r2SCAN+U gives a chemically disordered alloy of Mg0.75Ni0.25O [Fm-3m, no. 225] a volume of 9.2 Å³ per atom.
DFT (r2SCAN) gives NiAsO2 [P2/c, no. 13] a volume of 11.5 Å³ per atom.
r2SCAN+rVV10 gives barium triselenide [P-42_1m, no. 113] a volume of 28.2 Å³ per atom. Experiment gives BaSe3 (P-421m) a volume of 28.15 Å³/atom (diffraction).
DFT (r2SCAN) gives Ca3(BO3)2 [R-3c] a volume of 11.5 Å³ per atom. In the lab, it shows a volume of 11.60 Å³/atom (diffraction).
r2SCAN+U gives a chemically disordered alloy of Sr2Cr0.5Al0.5TaO6 [Fm-3m, no. 225] (remark: The cell didn't keep the structure that is given, since the atoms of one kind of site moved 0.14 Å together, so its values are those of a distorted form) a volume of 12.0 Å³ per atom.
DFT (r2SCAN) gives a random alloy of Ti0.938Ir0.062O2 [Pbca] a volume of 10.8 Å³ per atom.
r2SCAN+rVV10 predicts that C7H7CeN2O8 [P-1, no. 2] has a volume of 10.1 Å³ per atom.
DFT (r2SCAN) predicts that a chemically disordered alloy of Sn0.062Mg0.938O [Fm-3m, no. 225] has a volume of 9.8 Å³ per atom.